With HSE06 hybrid DFT, we obtain for PtPbO4 (P2_1/m) a volume of 13.1 Å³ per atom.
Calculations on huntite-type LaSc3B4O12 with r2SCAN meta-GGA yield a volume of 11.1 Å³ per atom. Measurements on LaSc3B4O12 (Cc) find a volume of 11.10 Å³/atom (diffraction).
With r2SCAN meta-GGA, we obtain for CdZrO3 (R3c) a volume of 13.0 Å³ per atom.
Calculations on VNbO4 (Pna2_1) with r²SCAN+rVV10 yield a volume of 10.8 Å³ per atom.
Calculations on BiY2O4Cl (P4mm) with HSE06+D3 yield a volume of 15.8 Å³ per atom.
Calculations on ZrCuF6 (I4/mmm) with r2SCAN meta-GGA yield a volume of 16.3 Å³ per atom.
With r²SCAN+rVV10, we obtain for Ba3Al3C16 (P6/mmm) a volume of 15.4 Å³ per atom.
With DFT (PBEsol), we obtain for CoSe (P63/mmc) a volume of 13.9 Å³ per atom. Experimentally, it has a volume of 15.12 Å³/atom (diffraction).